[rVV10] AlAsSiS in P3m1, trigonal, 2D sheet, 1L nanosheet: formation energy = -0.5 eV per atom
[DFT-LDA] ordered HfS0.5Se1.5 in Pmn21, orthorhombic, 2D sheet, 1L nanosheet (remark: doubtful: it includes the strain energy of another functional's geometry): formation energy = -1.4 eV per atom
[HSE] ordered Sr0.25Ca0.75O3 in C2, monoclinic: formation energy = -1.4 eV per atom
[GGA-PBEsol] NaK2BP2 in C2/m, monoclinic: formation energy = -0.4 eV per atom
[optPBE-vdW] Cu2MgSiS2TeSe in Cm, monoclinic: formation energy = -0.6 eV per atom
[r2SCAN+rVV10] Ge4SSe3 in Cmc21: formation energy = -0.2 eV per atom
[GGA-PBEsol] yttrium orthotantalate in Pmn21, orthorhombic: formation energy = -3.1 eV per atom; vs lab value: YTaO4 (M' monoclinic, P2/c): formation enthalpy = -2067 kJ/mol (powder, 298 K, oxide melt solution calorimetry with literature oxide enthalpies)
[DFT-LDA] Cd3PbS4 in Pm-3m: formation energy = -0.6 eV per atom